## WMo7N8 [Cm], -3% biaxial strain in the (010) plane
DFT-PBE results
calculated band gap: 0.00 eV

## ordered ZnSe0.5Te0.5 [R3m]
HSE06@PBE results
calculated band gap: 1.41 eV
expt.: ZnSe0.5Te0.5 (alloy, F-43m): band gap = 2.12 eV

## altaite (lead(II) telluride)
hybrid DFT (HSE06) results
calculated band gap: 1.10 eV
expt.: band gap = 0.32 eV (direct)

## CuMnSb [I-4m2], (001) in-plane biaxial strain of +1%
DFT-PBEsol results
calculated band gap: 0.00 eV
expt.: unstrained CuMnSb (F-43m): band gap = 0 eV (a metal, no gap)

## BaCaHf2O6 [P4/mmm]
PBE+U results
calculated band gap: 3.56 eV

## BaSr2Ru3O9 [P4/mmm], -2% uniaxial strain along [100]
DFT-PBE results
calculated band gap: 0.00 eV

## Ag3Cu3Sn2 [Pmm2]
RPBE results
calculated band gap: 0.00 eV

## alpha-germanium(IV) nitride, (0001) in-plane biaxial strain of -0.5%
HSE06@PBE results
calculated band gap: 4.10 eV

## Sc2Pd2Pb [P4/mbm]
LDA (VWN) results
calculated band gap: 0.00 eV

## vanadium mononitride (VN) [I4/mmm]
HSEsol results
calculated band gap: 0.00 eV
expt.: VN (NaCl type, Fm-3m): band gap = 0 eV (a metal, no gap)

## BaAg2S2 [P-3m1], (10-10) in-plane biaxial strain of +3%
PBE+D3(BJ) results
calculated band gap: 0.76 eV

## ordered Cs0.5Rb0.5Cl0.75Br0.25 [P4mm], (100) in-plane biaxial strain of -0.8%
B3LYP results
calculated band gap: 6.18 eV